Within PET-OMAD-S (machine-learned potential), tetragonal TlInSe2 (space group I4/mcm) is found to have a K_0 of 28 GPa.
Within DFT-HSE06, AgHF2 (space group P63/mmc) is found to have a lattice parameter along the a axis of 3.817 angstrom, a c-axis lattice parameter of 9.321 angstrom, a mass density of 4.149 g/cm3, a mean nearest-neighbour (NN) spacing of 1.476 angstrom, a shortest F–X distance (X in the first shell) of 1.131 angstrom and a distance from F to its farthest first-shell neighbor of 1.131 angstrom.
Within PET-OMat-S (machine-learned potential), AgRh7 (space group Fm-3m) is found to have a ΔE_f of 0.15 eV/atom.
Sn (space group Cmcm) (+3% biaxial strain in the (001) plane) was studied in r²SCAN+D3(BJ), where its mean atomic volume equals 39.1 A^3/atom. In the lab, unstrained Sn (I41/amd) shows a volume of 27.05 Å³/atom (diffraction).